N12 gives BiSbSe3 (space group Cm) (remark: doubtful: it includes the strain energy of another functional's geometry) a formation energy from the elements of -0.30 eV atom⁻¹. DFT (r2SCAN) predicts that Bi3AsS6 (space group Cmc2_1) has a formation energy from the elements of -0.30 eV atom⁻¹. PET-OMAD-S (machine-learned potential) predicts that Mg3ZnW4N8 (space group C2/m) has a formation energy from the elements of -0.93 eV atom⁻¹. DFT (r2SCAN) predicts that NiPt3Si4 (space group Pm) has a formation energy from the elements of -0.64 eV atom⁻¹. DFT (r2SCAN) predicts that Pb4Sn4S2Te3Se3 (space group P2/m) has a formation energy from the elements of -0.45 eV atom⁻¹. hybrid DFT (HSE06) gives ordered Hf3Te0.25S0.75 (space group P1) a formation energy from the elements of -0.64 eV atom⁻¹. rev-vdW-DF2 predicts that Zr2SnWS6Se2 (space group Cm) has a formation energy from the elements of -1.00 eV atom⁻¹. hybrid DFT (HSE06) predicts that TaNi6Cu5 (space group P2/m) (remark: doubtful: it includes the strain energy of another functional's geometry) has a formation energy from the elements of 0.02 eV atom⁻¹. SevenNet-l3i5 (machine-learned potential) predicts that KRbSe2O8F2 (space group P1) has a formation energy from the elements of -0.86 eV atom⁻¹. DFT (LDA) gives Sc2S2BrI (space group Pmm2) (remark: doubtful: it includes the strain energy of another functional's geometry) a formation energy from the elements of -1.97 eV atom⁻¹. PET-OMAD-S (machine-learned potential) gives ZrNb2WN4 (space group P3m1) a formation energy from the elements of -1.19 eV atom⁻¹. DFT (r2SCAN) predicts that Y6Ir3Co2NiZn3 (space group Imm2) has a formation energy from the elements of -0.58 eV atom⁻¹. BEEF-vdW gives IrRhZnIn (space group P-43m) a formation energy from the elements of -0.27 eV atom⁻¹. DFT-PBEsol gives CaMoO4 (space group I4_1/amd) a formation energy from the elements of -2.56 eV atom⁻¹. As measured, CaMoO4 (I41/a) has a formation enthalpy of -1546 kJ/mol, or -2.671 eV/atom (298 K, Kubaschewski's thermochemical tables). PET-OMAD-S (machine-learned potential) gives TaMo2 (space group Fd-3m) a formation energy from the elements of 0.01 eV atom⁻¹. r2SCAN+rVV10 gives CaWO4 (space group I4_1/amd) a formation energy from the elements of -2.84 eV atom⁻¹. In the lab, CaWO4 (I41/a) shows a formation enthalpy of -387 kcal/mol (298 K).